Simulation summary

We ran DFT (PBEsol) on δ-TiH2 and found that its mean Fermi velocity ⟨v_F⟩ is 1.911 10⁵ m/s.
We ran PBE+D3 on CuGaO2 (P3m1) and found that its mean Fermi velocity ⟨v_F⟩ is 1.337 10⁵ m/s, its spin polarization ratio near the Fermi energy is -31.81 % and its largest atomic spin magnetic moment is 0.139 μ_B.
When trigonal AuInSe2 (P3m1) is calculated with revPBE (remark: doubtful), the mean Fermi velocity ⟨v_F⟩ is 3.299 10⁵ m/s.
When AgNiCuBi (P3m1) (on the lattice of AgAuCuBi) is calculated with RPBE (remark: doubtful), the mean Fermi velocity ⟨v_F⟩ is 5.760 10⁵ m/s.
When hexagonal NbTaP2 (P-6m2) is calculated with DFT-LDA, the mean Fermi velocity ⟨v_F⟩ is 3.534 10⁵ m/s.
We ran DFT (PBE) on hexagonal InBiS2 (P-6m2) (at 1.5 GPa) and found that its mean Fermi velocity ⟨v_F⟩ is 3.889 10⁵ m/s.
When orthorhombic FeCoPtNi (Pmmm) (-0.75% uniaxial strain along [010]) is calculated with RPBE (remark: doubtful), the mean Fermi velocity ⟨v_F⟩ is 3.833 10⁵ m/s.
When CdMnO2 (R-3m) (-2.4% biaxial strain in the (0001) plane) is calculated with DFT (PBE), the mean Fermi velocity ⟨v_F⟩ is 2.341 10⁵ m/s, the largest atomic spin magnetic moment is 4.281 μ_B, the elastic strain energy is 9.764 meV per atom and the average in-plane stress (σ_xx + σ_yy)/2 (tensile > 0) is -5.175 GPa.
In experiments on Fe3Al (Fm-3m) at ambient pressure, the ordered moment is 1.5 μB (for Fe). When Fe3Al (Fm-3m) (at 10 GPa) is calculated with r2SCAN meta-GGA, the mean Fermi velocity ⟨v_F⟩ is 3.088 10⁵ m/s and the largest atomic spin magnetic moment is 2.498 μ_B.
We ran DFT (PBE) on orthorhombic Ru3Ir (Pmm2) (+3% biaxial strain in the (001) plane) (remark: doubtful) and found that its mean Fermi velocity ⟨v_F⟩ is 5.027 10⁵ m/s.
As measured, Pb (Fm-3m) has a Poisson's ratio of 0.42 (polycrystal, 300 K), a transverse speed of sound of 700 m/s, or 0.7 km/s (rolled) and a Debye temperature of 85 K. When hcp Pb (P63/mmc) is calculated with DFT (PBEsol) (remark: doubtful), the mean Fermi velocity ⟨v_F⟩ is 10.42 10⁵ m/s, the Poisson's ratio (Voigt–Reuss–Hill average) is 0.389, the polycrystalline shear wave velocity is 0.985 km/s and the Debye temperature from elastic constants is 106.8 K.
We ran r2SCAN meta-GGA on cubic Hg3Zn (Fm-3m) (remark: doubtful) and found that its mean Fermi velocity ⟨v_F⟩ is 13.72 10⁵ m/s.
We ran DFT (PBEsol) on tetragonal Ni2NH (P-4m2) and found that its mean Fermi velocity ⟨v_F⟩ is 1.794 10⁵ m/s.
When hexagonal CoAl (P63/mmc) is calculated with DFT (PBE) (remark: doubtful), the mean Fermi velocity ⟨v_F⟩ is 2.968 10⁵ m/s.
When AuCu3-type ScIn3 (Pm-3m) is calculated with r2SCAN meta-GGA (remark: doubtful), the mean Fermi velocity ⟨v_F⟩ is 6.054 10⁵ m/s.
When rhombohedral IrCo3 (R-3m) is calculated with DFT (PBEsol), the mean Fermi velocity ⟨v_F⟩ is 2.839 10⁵ m/s, the spin polarization ratio near the Fermi energy is -27.96 %, the largest atomic spin magnetic moment is 1.709 μ_B, the direction-averaged ω_p is 6.472 eV, the ω_p (basal plane) is 6.704 eV and the c-axis Drude plasma frequency is 5.982 eV.
When L12 Pd3Au (Pm-3m) (-2% biaxial strain in the (110) plane) is calculated with RPBE (remark: doubtful), the mean Fermi velocity ⟨v_F⟩ is 2.590 10⁵ m/s.
When trigonal MnNiBi2 (P-3m1) is calculated with DFT (PBE) (remark: doubtful), the mean Fermi velocity ⟨v_F⟩ is 4.779 10⁵ m/s.
When MnS (P63/mmc) is calculated with DFT (PBEsol) (remark: not the ground state), the mean Fermi velocity ⟨v_F⟩ is 3.797 10⁵ m/s and the spin polarization ratio near the Fermi energy is -20.85 %.
We ran DFT-LDA on hexagonal ZrN (P63/mmc) (-0.5% biaxial strain in the (0001) plane) (remark: doubtful) and found that its mean Fermi velocity ⟨v_F⟩ is 4.645 10⁵ m/s.
When orthorhombic FeCoMnNi (Pmmm) is calculated with LDA (VWN) (remark: doubtful), the mean Fermi velocity ⟨v_F⟩ is 2.006 10⁵ m/s.
When AuGaSe2 (P3m1) (at 3 GPa) is calculated with r2SCAN meta-GGA (remark: doubtful), the mean Fermi velocity ⟨v_F⟩ is 3.193 10⁵ m/s.
When cubic InPb3 (Fm-3m) is calculated with LAK (remark: doubtful), the mean Fermi velocity ⟨v_F⟩ is 9.303 10⁵ m/s.
We ran DFT (PBE) on CuIn (R-3m) (remark: doubtful) and found that its mean Fermi velocity ⟨v_F⟩ is 11.13 10⁵ m/s.